First-principles data

compound & symmetry & case & functional & remark & result & measured \\
\hline
KAsF₆ & C2/m & - & r²SCAN & - & volume 15.0 Å³ per atom & KAsF6 (R-3): volume = 14.17 Å³/atom (291 K, diffraction) \\
NbAu₄ & - & (0001) surface slab, thickness ≈ 12 Å, indexed as {111} in the underlying cubic cell, Ni substituted for the outermost Au & r²SCAN & - & density of states within about 0.2 eV of the Fermi level 1.148 states/eV per atom; spin polarisation near the Fermi level -58.55 %; largest spin moment on one atom 0.935 μB & - \\
Ni₂Si & P-62m & As(Si) defect (11-fold site), 1 out of 9 & HSE06 & doubtful: the cell isn't fully relaxed & substitution energy 0.55 eV & - \\
AcGaF₆ & R-3m & - & GAM & - & mean electronic relative permittivity 2.521; long-wavelength refractive index (mean over directions) 1.588; birefringence (extraordinary less ordinary index) 0.027 & - \\
(010) CaLa₂Zn surface & Immm & film 10.8 angstroms in thickness & mBEEF & - & density of states within about 0.2 eV of the Fermi level 1.139 states/eV per atom & - \\
(100) In₃GaAlSb₅ surface & Imm2 & film 9.0 angstroms in thickness & LDA & - & electron affinity 4.08 eV & - \\
(100) CaY₂O₂ surface & I4/mmm & film 5.8 angstroms in thickness & r2SCAN+D3(BJ) & doubtful & density of states within about 0.2 eV of the Fermi level 0.483 states/eV per atom & - \\
HgTeSe₂ & C2/m & free-standing 2D crystal, layer number N = 1 & TPSS & doubtful: it includes the strain energy of another functional's geometry & formation energy -0.04 eV per atom & - \\